Calculated properties

With GW (G₀W₀@PBE), we obtain for InAl3P2As2 in #42 a calculated E_gap of 1.79 eV. Calculations on a film, in (101) orientation, of GeO2 (germanium dioxide) (≈7 Å thick, O → S substitution at the outermost O sites) with DFT (PBEsol) yield a calculated E_gap of 1.04 eV. Calculations on the (010) facet of sinoite (disilicon dinitride oxide) (film thickness 5.5 Å) with PBE0@PBE yield a calculated E_gap of 4.82 eV. Calculations on LiAgS in #216 with HSE06 hybrid DFT yield a calculated E_gap of 1.58 eV. Calculations on PbTiNb2Sr4O12 in #123 with DFT (PBE) yield a calculated E_gap of 0.00 eV. With HSE06@PBE, we obtain for ZnCdSe2 in #160 a calculated E_gap of 1.60 eV. In the lab, ZnCdSe2 (alloy, F-43m) shows a band gap of 2.1 eV (experimental value quoted from Adachi's 2009 compilation). With HSE06@PBE, we obtain for Na2HCl in R-3m a calculated E_gap of 5.10 eV. With r2SCAN meta-GGA, we obtain for SnPb3 in #194 a calculated E_gap of 0.00 eV. Calculations on the Al3GaN4 (11-20) surface in #156 (film thickness 4.7 Å) with HSE06@PBE yield a calculated E_gap of 3.04 eV. As measured, Al0.75Ga0.25N (alloy, wurtzite, P63mc) has a band gap of 5.25 eV (film, 300 K, deep-UV photoluminescence). With revPBE, we obtain for the (110) surface of B2 CoAl in Pm-3m (6.0 Å film) a calculated E_gap of 0.00 eV. When bulk CoAl (Pm-3m) is measured, the band gap is 0 eV (metallic, no gap). With DFT (PBE), we obtain for a free-standing 2D crystal of MoSeTe in #186 (layer count 2) a calculated E_gap of 0.77 eV. Calculations on a sheet of SnBiSbTe4 in R3m (2 layers) with rev-vdW-DF2 yield a calculated E_gap of 0.43 eV. With DFT (PBEsol), we obtain for Ti2ZrTaSi4 in #6 a calculated E_gap of 0.00 eV. Calculations on a free-standing 2D crystal of MoW2S3Se3 in #8 (1-layer) with PBE+D3(BJ) yield a calculated E_gap of 1.71 eV. With HSE06 hybrid DFT, we obtain for Na2TeO3 in P-3 a calculated E_gap of 4.48 eV. With PBE0@PBE, we obtain for the Zn2CdO3 (010) surface in #44 (film thickness 20.4 Å) a calculated E_gap of 2.29 eV.